Crystal; Space group; Case; Functional; Remark; Calculated band gap [eV]; observed
ordered Ga0.5Al0.5Sb; P-4m2; -; GW (G₀W₀@PBEsol); -; 0.92; -
ScVB2; P21/m; (010) surface plane, 9.2 Å slab; GGA-PBEsol; -; 0.00; -
MnFeP2S6; C2; isolated sheet, 1L; rev-vdW-DF2; -; 0.00; -
Ta; Im-3m; -; RPBE; -; 0.00; band gap 0 eV (a metal, no gap)
Al4P3Sb; R3m; (11-20) surface, 4.0 Å film; GGA-PBEsol; -; 1.92; -
SnSi2Ge3; Imm2; (010) surface, 12.1 Å film, hydrogen-capped; GGA-PBE; -; 0.59; -
orthorhombic YbH2; -; (110) surface plane, 8.9 Å slab; HSE; 4f levels left out; 3.94; -
Cs2O; Pnnm; (001) surface plane, 10.5 Å slab; HSEsol; -; 1.23; bulk Cs2O (R-3m): optical gap 1.65 eV (an indirect edge, at 4.2 K, by optical absorption)